DFT results

| crystal | symmetry | case | theory | remark | result | lab value |
|---|---|---|---|---|---|---|
| In2GaAsSb2 | P3m1 | (11-20) surface, 6.6 Å film | HSE06 | - | EA 4.29 eV | - |
| tungstenite (WS₂) | P6₃/mmc, hexagonal | substitutional vanadium impurity at the W site, 1/8 substitution | r2SCAN+D3(BJ) | - | ΔE_sub -0.23 eV | - |
| fluorite-type PtAl2 | Fm-3m | - | SCAN | - | near-Fermi-level density of states (DOS, window half-width ≈ 0.4 eV) 0.377 states/eV per atom | - |
| α-GaN | - | neutral Vac_N center, periodic cell with 36 atoms | PBE | doubtful | total spin moment per cell 0.414 Bohr magnetons; largest atomic spin magnetic moment 0.012 Bohr magnetons | - |
| ScOs2 | P63/mmc | - | PBEsol | - | near-Fermi-level density of states (DOS, window half-width ≈ 0.4 eV) 0.894 states/eV per atom | - |
| GaTa4Se8 | F-43m | neutral Ta interstitial, 26-atom cell | r²SCAN | - | near-Fermi-level density of states (DOS, window half-width ≈ 0.4 eV) 0.330 states/eV per atom | - |
| BaSiN2 | Cmce | (001) surface, 11.3 Å film | RPBE | - | computed band-gap energy 1.92 eV | bulk BaSiN2 (Cmce): band gap 4.1 eV (powder, diffuse reflectance) |
| Fe₃Ni₂ | P4/mmm, tetragonal | Co_Fe center (site 3 of 4), with 8.33% cobalt | PBEsol | - | unit-cell parameter a 2.445 Å; c-axis lattice parameter 18.07 Å; mean distance between the dopant and its 12 nearest neighbours 2.464 Å; relative change in volume per atom 0.090 % | - |
| α-PbO | P4/nmm | sheet, 2 layers | HSE06@PBE | - | E_vac − E_VBM 5.02 eV | - |
| ordered Ga₀.₈Al₀.₂Sb | Imm2, orthorhombic | - | LDA | - | ΔE_f -0.16 eV atom⁻¹ | - |
| LiHg₃ | P6₃/mmc, hexagonal | (0001) slab, 7.2 Å slab | r²SCAN | - | surface energy 0.46 J/m^2 | - |
| In₄AlGaSe₃S₃ | Cm, monoclinic | - | PET-OMat-S+D3(BJ) (machine-learned potential) | - | cell volume per atom 23.9 Å^3/atom | - |